* MgLi2Br4 (Cmmm, #65), +0.75% [100]/[001] shear strain: MACE-MPA-0 (machine-learned potential) lowest optical phonon at the zone centre (negative if imaginary) 58.84 cm⁻¹
* BaHBrCl (Pm), +1% biaxial strain in the (001) plane, other dimensions held: HSE06 hybrid DFT calculated band gap 6.3 eV
* Al6PSb5 (P3m1): PET-MAD-S 1.6 (machine-learned potential) lowest optical phonon at the zone centre (negative if imaginary) 34.14 cm⁻¹, mean lattice thermal conductivity at 300 K 24.50 W/(m K), lattice thermal conductivity across the c axis at 300 K 27.61 W/(m K), lattice thermal conductivity along the c axis at 300 K 18.29 W/(m K), mean lattice thermal conductivity at 300 K with a single isotope of each element 24.96 W/(m K)
* YCsO2 (P63/mmc, #194): RS-DDH calculated smallest direct gap 5.141 eV
* YLiSSe (R3m, #160): PET-OMAD-S+D3(BJ) (machine-learned potential) formation energy -1.9 eV per atom
* GaIn5P4Sb2 (C222, #21), +1% strain applied along the [010] axis: HSE06 hybrid DFT volume 28 Å³ per atom
* Zr2S (Cmcm, #63): r2SCAN meta-GGA lattice constant a 3.444 Å, lattice constant b 5.972 Å, lattice constant c 11.93 Å, density 5.810 g/cm³, mean distance to the nearest neighbour 2.653 Å, mean distance from S to its 6 nearest neighbours 2.654 Å
* Fe2InCu3S6 (C2, #5): DFT-LDA (remark: not the ground state; doubtful: it includes the strain energy of another functional's geometry) energy of mixing from CuInS2 and CuFeS2 in the P-4m2 structure 64.28 meV/atom
* Rb2SiGeH6 (Pm): r2SCAN meta-GGA lattice constant a 4.955 Å, lattice constant b 5.556 Å, lattice constant c 7.163 Å, density 2.476 g/cm³, mean distance to the nearest neighbour 1.850 Å, β of the conventional cell 109.2 °
* scheelite-type VYO4, biaxially strained by -1% in the (100) plane: r2SCAN meta-GGA static dielectric constant 15; vs experiment: unstrained VYO4 (I41/amd): static permittivity = 9.9 (polycrystal, microwave dielectric measurement)
* Ga2Ti6C (P4/mmm, #123): HISS volume 15 Å³ per atom
* Mg3SrS4 (Cmmm, #65): mBJ electron effective mass 0.39 electron masses
* Zn2Cd2SeS3 (P1): DFT (PBEsol) volume 22 Å³ per atom
* AgCa3 (P-6m2, #187): HSE06 hybrid DFT lowest optical phonon at the zone centre (negative if imaginary) 55.87 cm⁻¹
* Ge3C (Imm2, #44): r2SCAN meta-GGA bulk modulus 105 GPa
* GaYN2 (P3m1, #156), at the lattice parameters of YAlN2: DFT (PBEsol) shear modulus (Hill average) 34.21 GPa, Young's modulus (Hill average) 95.32 GPa, elastic constant C11 208.4 GPa, elastic constant C12 106.8 GPa, elastic constant C13 125.9 GPa
* SiGeO4 (P1), at 6 GPa: rigid-ion Morse (force field) volume 12 Å³ per atom
* InPd3Ca2 (R-3m, #166): r2SCAN meta-GGA lattice constant a 5.711 Å, lattice constant c 12.91 Å, density 7.027 g/cm³, mean distance to the nearest neighbour 2.852 Å
* IrCu2 (P-62m): HSE06 hybrid DFT calculated band gap 0.0 eV
* Mg2Ba3 (P-3m1, #164): rSCAN density of states within about 0.2 eV of the Fermi level 1.273 states/eV per atom
* Ag2LiMg4 (R-3m, #166): LDA (VWN) density of states within about 0.2 eV of the Fermi level 0.386 states/eV per atom
* Mg2SeTe (R3m): PBEsol0 calculated smallest direct gap 3.168 eV
* RaAlO6I (P312): DFT (PBEsol) electron effective mass 0.53 electron masses
* Rh4Sn3Pb5 (P-43m), +2.4% uniaxial strain along [110], other dimensions held: SevenNet-l3i5 (machine-learned potential) (remark: without LO-TO splitting) highest zone-center phonon 121 cm⁻¹
* CuSe2 (P63/mmc): HSE06 hybrid DFT calculated band gap 0.0 eV; vs experiment: CuSe2 (Pa-3): band gap = 0 eV (a metal, no gap)
* Pb3ZnMg2Se3Te3 (P31m, #157): PET-MAD-S 1.6 (machine-learned potential) (remark: without LO-TO splitting) highest zone-center phonon 245 cm⁻¹
* TlCdCsCl6 (P312, #149), biaxially strained by -1.5% in the (0001) plane: rev-vdW-DF2 calculated smallest direct gap 2.222 eV
* PbHf10Si (C2/m, #12): BEEF-vdW density of states within about 0.4 eV of the Fermi level 0.967 states/eV per atom
* Hf3Ba4O10 (I4/mmm, #139), +0.75% [100]/[001] shear strain: PET-OMat-S (machine-learned potential) (remark: without LO-TO splitting) highest zone-center phonon 682 cm⁻¹
* NbInO4 (C2/m, #12): DFT (PBEsol) calculated smallest direct gap 3.832 eV
* Na2LiRhCl6 (R3), +1.6% uniaxial strain along [0001], other dimensions held: r2SCAN meta-GGA static dielectric constant 6
* BiCdNa (F-43m, #216): SCAN+rVV10 volume 29 Å³ per atom